| Compound | Space group | Case | Functional | Remark | Result | experiment |
|---|---|---|---|---|---|---|
| PtSSe | P2/m, #10 | Sb dopant on a Se site (SbSe), 12.5% Sb-doped | PBE+D3(BJ) | - | lattice constant a 4.829 Å; lattice constant b 3.681 Å; lattice constant c 6.384 Å; mean distance from the doped site to its 3 nearest neighbours 2.643 Å; change in volume per atom 1.374 % | - |
| In2AlP2As | P3m1, #156 | - | LDA | - | hole mass (harmonic mean over directions) 0.132 m_e | - |
| hexagonal close-packed Li (0001) surface | - | 10.0 Å thick film | GGA-PBEsol | - | work function 3.4 eV | Li (Im-3m): work function = 2.93 eV |
| PtPd2 | P-3m1, #164 | neutral Pt vacancy (VPt), Pd-rich limit, 24-atom supercell | r²SCAN | - | formation energy 1.0 eV | - |
| MgCdZn4O6 (0 1 0) surface | Cm, #8 | 5.0 Å thick film | vdW-DF-cx | - | computed smallest direct gap 1.980 eV | - |
| anti-rutile Ti2N (1 0 0) surface | - | 7.4 Å thick film | SevenNet-l3i5 (machine-learned potential) | - | surface energy 1.9 J/m² | - |
| CuIn4 | Ccce | (110) surface, 8.2 Å film | r2SCAN+rVV10 | doubtful | density of states within about 0.2 eV of the Fermi level 0.440 states/eV per atom | - |
| zincblende GaP (1 1 0) surface | F-43m, #216 | 15.4 Å thick film | PBE+D3 | - | ionization potential 5.3 eV | ionisation energy = 6.01 eV ((110) face) |
| PtNiGe2 (0 1 0) surface | Pmc21, #26 | 11.9 Å thick film | GGA-PBEsol | - | surface energy 1.9 J/m² | - |
| NbWS2Se2 | P-6m2, #187 | Sb dopant on a Se site (SbSe), 1 out of 8 | SevenNet-l3i5 (machine-learned potential) | doubtful: it includes the strain energy of another functional's geometry | substitution energy 1.4 eV | - |
| CuGaS2 (11-20) surface | P3m1, #156 | 7.5 Å thick film | LDA | - | ionization potential 5.5 eV | - |
| tetragonal FeS | - | - | PBE+rVV10L | doubtful: it includes the strain energy of another functional's geometry | formation energy -0.5 eV per atom | FeS (α, iron-rich pyrrhotite): formation enthalpy = -100 kJ/mol |
| Cs2Pt3S2Se2 | Fmm2 | (110) surface, 8.4 Å film | GGA-PBE | - | work function 4.1 eV | - |
| AlBAs2 | R3m | (11-20) surface, 16.4 Å film | GGA-PBE | - | electron affinity 4.4 eV | - |
| A15 Nb3Ge | - | neutral Nb vacancy (VNb), 32 atoms per supercell | GGA-PBEsol | doubtful | density of states within about 0.4 eV of the Fermi level 0.925 states/eV per atom | - |
| Ruddlesden–Popper Ba3Zr2O7 | - | neutral O vacancy (VO) (site 2 of 3), 24 atoms per supercell | r2SCAN+rVV10 | doubtful | net spin moment of the cell 0.000 μB | - |